Calculated properties

* trigonal Ta<sub>2</sub>CuCS<sub>2</sub> (P3m1, no. 156): r²SCAN theoretical density 9.521 g cm⁻³, mean nearest-neighbour distance 2.225 Å, unit-cell parameter a 3.354 Å, length of lattice vector c 8.978 Å, mean first-shell distance at the Ta site 2.323 Å
* monoclinic In<sub>3</sub>Ga<sub>3</sub>Sb<sub>2</sub>As<sub>4</sub> (Cm, no. 8): PBEsol average volume per atom 27.2 Å³/atom
* Zr2RuVN4 (P3m1): r²SCAN calculated band gap E<sub>g</sub> 0.00 eV
* rhombohedral MgY<sub>2</sub>HfO<sub>6</sub> (R3, no. 146): PBEsol incompressibility 136 GPa
* trigonal V<sub>6</sub>CN<sub>5</sub> (P-3m1, no. 164): LDA D(E) averaged from about 0.4 eV below to about 0.4 eV above E<sub>F</sub> 0.756 states/eV per atom
* tetragonal Pt (I4/mmm, no. 139): GFN1-xTB (tight binding) average volume per atom 17.3 Å³/atom [measured: Pt (Fm-3m): volume 15.08 Å³/atom (diffraction)]
* tetragonal VCuGa<sub>2</sub> (P4/mmm, no. 123): r²SCAN ab-plane ρ × λ 17.99 10⁻¹⁶ Ω m², ρ<sub>0λ</sub> along c 17.17 10⁻¹⁶ Ω m²
* orthorhombic CsRb<sub>2</sub>MgBr<sub>5</sub> (Immm, no. 71), +0.75% (100) biaxial strain: mBEEF calculated band gap E<sub>g</sub> 4.64 eV
* orthorhombic ordered Mg<sub>0.75</sub>Zn<sub>0.25</sub>Se (Amm2, no. 38): DD-r2SCANH calculated min. direct gap 4.035 eV
* tetragonal Fr<sub>2</sub>CsH<sub>3</sub> (I4/mmm, no. 139): PBEsol average volume per atom 31.6 Å³/atom
* rhombohedral BePb<sub>3</sub>STe<sub>3</sub> (R3m, no. 160): r2SCAN0 average volume per atom 33.9 Å³/atom
* trigonal In<sub>2</sub>SiSTe<sub>2</sub> (P3m1, no. 156): PBEsol (remark: doubtful: it relaxed to a cell whose proportions differ from the given one's by over 8%) lowest ω<sub>opt</sub>(Γ) (< 0 if imaginary) 48.77 cm-1